{"formula": "tetragonal Li2MgC3", "sg": "P-4n2", "xc": "r²SCAN", "average volume per atom [Å³ per atom]": 10.8}
{"formula": "rhombohedral CuCdScS3", "sg": "R3m", "xc": "HSE06", "theoretical band-gap energy [eV]": 1.80}
{"formula": "triclinic Hf6Ge11", "sg": "P1", "case": "He_i defect", "xc": "r²SCAN", "change in total magnetic moment of the cell on adding one He atom [μB]": 0.00}
{"formula": "monoclinic NaAgSc2O4", "sg": "P2/m", "xc": "r²SCAN+rVV10", "electron band mass [mₑ]": 0.46}
{"formula": "ThUO4", "sg": "P4/mmm", "xc": "r²SCAN", "G [GPa]": 80, "E-modulus [GPa]": 211}
{"formula": "rhombohedral YAg3Te3", "sg": "R-3", "xc": "DD-r²SCANH with spin-orbit coupling", "DD-r2SCANH minimum direct gap minus fundamental gap [eV]": 0.00}
{"formula": "tetragonal KThIr3Ge3", "sg": "P4/nmm", "xc": "r²SCAN+rVV10", "formation energy [eV/atom]": -0.61}
{"formula": "cubic BaFeO3", "sg": "Pm-3m", "xc": "r²SCAN+U", "net magnetic moment μ [μB per atom]": 0.80, "observed": "saturation moment per atom = 0.7 μB (cubic perovskite, powder, in a saturating field, magnetisation)"}
{"formula": "rhombohedral Pd6Au3In", "sg": "R-3m", "xc": "r²SCAN", "G [GPa]": 36, "E-modulus [GPa]": 101}
{"formula": "monoclinic Cs2Na2SnSi11As8P4", "sg": "Pm", "xc": "r²SCAN", "formation energy [eV/atom]": -0.30}
{"formula": "hexagonal Ti8Mo8C16H", "sg": "P-6m2", "case": "nonmagnetic calculation", "xc": "r²SCAN", "density [g/cc]": 6.87, "cohesive energy E_c [eV/atom]": 6.83, "Fermi-level density of states [per eV per atom]": 0.105}
{"formula": "trigonal Ti8P9(0001) surface", "sg": "P-3m1", "case": "slab: large", "xc": "BEEF-vdW, on RPBE's structures", "BEEF-vdW adsorption energy of CO [eV]": -0.20}
{"formula": "cubic LaPaO4", "sg": "Fd-3m", "xc": "r²SCAN", "density [g/cc]": 8.50, "signed distance to the hull of all other phases (positive above) [meV per atom]": 22, "cohesive energy E_c [eV/atom]": 7.58}
{"formula": "wurtz-stannite Li2CdSiS4", "xc": "HSE06", "theoretical band-gap energy [eV]": 3.93, "observed": "band gap = 3.76 eV"}
{"formula": "trigonal NaNb3N4", "sg": "P-3m1", "xc": "r²SCAN", "G [GPa]": 115, "E-modulus [GPa]": 290}
{"formula": "monoclinic La2ThScNi4", "sg": "Pm", "xc": "r²SCAN", "formation energy [eV/atom]": -0.35}
{"formula": "PbCdS2", "sg": "Fd-3m", "xc": "DD-r²SCANH with spin-orbit coupling", "DD-r2SCANH minimum direct gap minus fundamental gap [eV]": 0.26}
{"formula": "monoclinic Zn2AuAlS4", "sg": "C2", "xc": "r²SCAN", "density [g/cc]": 4.95, "cohesive energy E_c [eV/atom]": 3.57}
{"formula": "orthorhombic Ti6TlB11", "sg": "Cmmm", "xc": "r²SCAN", "average volume per atom [Å³ per atom]": 10.0}
{"formula": "trigonal Ni8CoGe7Te8O48", "sg": "P312", "xc": "r²SCAN+U", "density [g/cc]": 6.18, "signed distance to the hull of all other phases (positive above) [meV per atom]": 23}
{"formula": "MgTa2O6", "sg": "P-31m", "xc": "r²SCAN", "formation energy [eV/atom]": -3.06}
{"formula": "RhAsSe", "sg": "P213", "xc": "r²SCAN+rVV10", "density [g/cc]": 8.10, "signed distance to the hull of all other phases (positive above) [meV per atom]": 10, "cohesive energy E_c [eV/atom]": 4.54, "observed": "RhAsSe (pyrite type, Pa-3): density = 8.16 g/cm³ (298 K, X-ray density)"}
{"formula": "monoclinic Ag2HgSnTe3S(010) surface", "sg": "Cm", "xc": "r²SCAN", "adsorption energy of intact CH4 (r²SCAN) [eV]": -0.12}
{"formula": "TiO2", "sg": "Pbcn", "xc": "r²SCAN, averaged at 300 K, over all directions", "mean hole effective mass m_h* [mₑ]": 3.20, "observed": "TiO2 (anatase, I41/amd): hole mass = 0.8 m_e (298 K)"}
{"formula": "triclinic Y2CuScO6", "sg": "P-1", "xc": "r²SCAN", "average volume per atom [Å³ per atom]": 12.2}
{"formula": "cubic MgAuAl", "sg": "F-43m", "xc": "r²SCAN", "G [GPa]": 29.1, "E-modulus [GPa]": 78.2}
{"formula": "tetragonal Ga4AlN5", "sg": "I-4m2", "xc": "r²SCAN", "net magnetic moment μ [μB per atom]": 0.00}
{"formula": "rhombohedral ScTi2Mo2Tc2(01-15) surface", "sg": "R-3m", "xc": "r²SCAN", "work function [eV]": 3.59}
{"formula": "rhombohedral ZnSn(BO3)2", "sg": "R-3", "xc": "r²SCAN+rVV10, averaged at 300 K", "mean hole effective mass m_h* [mₑ]": 1.78}
{"formula": "NaYO2", "sg": "P63/mmc", "xc": "HSE06", "net magnetic moment μ [μB per atom]": 0.00}
{"formula": "tetragonal KNaLa2TiVO8(001) surface", "sg": "P4mm", "xc": "r²SCAN", "surface energy [J m-2]": 0.21}
{"formula": "monoclinic CuZnTi4N3", "sg": "Cm", "xc": "OFR2", "average volume per atom [Å³ per atom]": 11.2}